Simulation summary

## monoclinic ordered Cs0.5K0.5AuCl4 (No. 5), +4.5% shear, axes [010] and [001]
r2SCAN meta-GGA results
E_strain: 1.638 meV per atom
τ_shear: 0.382 GPa

## monoclinic ordered BBr1.5I1.5 (No. 6), at a pressure of 2 GPa
rev-vdW-DF2 results
cell volume per atom: 29 Å3/atom

## hexagonal Nb4GaC3 (No. 194)
DFT-LDA results
electronic density of states near the Fermi level (within about 0.4 eV): 0.311 states/eV per atom

## Hf5ZrSe8 (P1), +0.5% uniaxial strain along [001]
DFT (PBEsol) results
cell volume per atom: 21 Å3/atom

## trigonal Cd5MgSe4Te2 (No. 156)
HSE06 hybrid DFT results
cell volume per atom: 31 Å3/atom

## CoGa2O6 (Pnnm)
PET-OMat-S (machine-learned potential) results
B_0: 111 GPa

## rhombohedral La2GaTe (No. 166)
DFT (PBEsol) results
electronic density of states near the Fermi level (within about 0.2 eV): 0.678 states/eV per atom
average Fermi velocity: 3.378 10⁵ m/s
G_VRH: 21.71 GPa
VRH-averaged elastic modulus E: 57.55 GPa
ΔE relative to Cmcm: 85.59 meV per atom
ν (Hill average): 0.326

## orthorhombic CuZnGa2 (No. 63), (010) biaxial strain, ε = -1%
HSE12+SOC results
theoretical band-gap energy: 0.0 eV

## Ba2AgNiSb2 (P-6m2)
DFT (PBEsol) results
wavenumber of the lowest-lying optical phonon at the Brillouin zone centre (negative if imaginary): 52.40 cm⁻¹

## orthorhombic BaSrPbF6 (No. 44)
HSE06 hybrid DFT results
longest Sr bond length in the first coordination shell: 2.565 Å

## CeIr3 (R-3m), +0.8% uniaxial strain along [11-20]
r2SCAN meta-GGA results
length of lattice vector c: 26.41 Å
crystallographic density D_x: 16.65 g/cm³
mean distance to the closest neighbouring atom: 2.738 Å
shortest bond length from Ir to its first coordination sphere: 2.635 Å
longest Ir bond length in the first coordination shell: 3.487 Å
mean strain normal to the load axis: -0.322 %
measured: unstrained CeIr3 (rhombohedral PuNi3-type, R-3m): a = 5.294, c = 26.213 Å (hexagonal setting, powder X-ray diffraction)

## triclinic C2H5NO2 (No. 1), at a pressure of 4 GPa
r2SCAN+D3(BJ) results
cell volume per atom: 7 Å3/atom
measured: C2H5NO2 (P1) at ambient pressure: volume = 7.79 Å³/atom (290 K, diffraction)

## SrCd2As2 (P-3m1), +1.6% uniaxial strain along [0001]
DFT-LDA results
cell volume per atom: 24 Å3/atom

## rhombohedral MoPd (No. 166)
r2SCAN meta-GGA results
cell volume per atom: 15 Å3/atom

## trigonal Ta4W5 (No. 164)
PET-OMAD-S (machine-learned potential) results
B_0: 237 GPa

## triclinic CuWO4 (P-1), +2.4% biaxial strain in the (001) plane, other dimensions held
WC results
electronic density of states near the Fermi level (within about 0.4 eV): 0.423 states/eV per atom